{"formula": "L10 PtMn", "case": "W at the Mn position, sublattice concentration 1/16", "xc": "HSE06", "remark": "not the ground state", "electronic density of states near the Fermi level (within about 0.4 eV) [states/eV per atom]": 0.244, "spin polarisation near the Fermi level [%]": -15.31, "cell spin magnetic moment [Bohr magnetons]": 67.33, "maximum local spin moment [Bohr magnetons]": 4.361}
{"formula": "Y2Pt2Sn", "sg": "P4/mbm", "case": "Ni at the Pt position, sublattice concentration 1/12", "xc": "HSE06", "substitutional energy [eV]": 1.57}
{"formula": "InAlN2", "sg": "R3m", "case": "As at the N position (next to 1 Al and 3 In), sublattice concentration 1/16", "xc": "HSE06", "remark": "doubtful: the k-mesh, or the interpolation on it, may be too coarse", "substitutional energy [eV]": 3.92}
{"formula": "CaCr2O6", "sg": "C2/m", "case": "Y at the Ca position, sublattice concentration 1/4", "xc": "PBEsol", "cell spin magnetic moment [Bohr magnetons]": 9, "maximum local spin moment [Bohr magnetons]": 1.167}
{"formula": "Ba3SrCa4Sn4", "sg": "Pm", "xc": "HSE06", "calculated VBM–CBM gap [eV]": 0.64}
{"formula": "Cd2CuP2O8", "sg": "P-1", "case": "(001) surface, 13.0 Å film", "xc": "HISS", "magnetization M [μ_B/atom]": 0.08}
{"formula": "CaMg3Cu3(0001) slab", "sg": "P63/m", "case": "4.2 Å thin film", "xc": "SG4", "calculated VBM–CBM gap [eV]": 0.00}
{"formula": "MgTaIrZn", "sg": "F-43m", "xc": "r²SCAN", "average volume per atom [Å³ per atom]": 15.5}
{"formula": "TaSn2", "sg": "I4/mcm", "case": "Ga at the Sn position, sublattice concentration 1/16", "xc": "r²SCAN", "substitutional energy [eV]": -0.09}
{"formula": "rock-salt GaP", "sg": "Fm-3m", "xc": "optB88-vdW", "average volume per atom [Å³ per atom]": 17.9, "experiment": "GaP (F-43m): volume = 20.24 Å³/atom (diffraction)"}
{"formula": "InMnF3(010) slab", "sg": "Ama2", "case": "13.5 Å thin film", "xc": "PBEsol+DMFT", "remark": "not the ground state", "largest paramagnetic-state d-shell local moment at long times [Bohr magnetons]": 4.904, "instantaneous d-shell moment (maximum over sites) [Bohr magnetons]": 4.914}
{"formula": "Ni5InP", "sg": "P4/mmm", "case": "neutral Ni vacancy (12-fold site), 28-atom supercell, elemental reference states", "xc": "MACE-MPA-0 (machine-learned potential)", "formation energy [eV]": 0.44}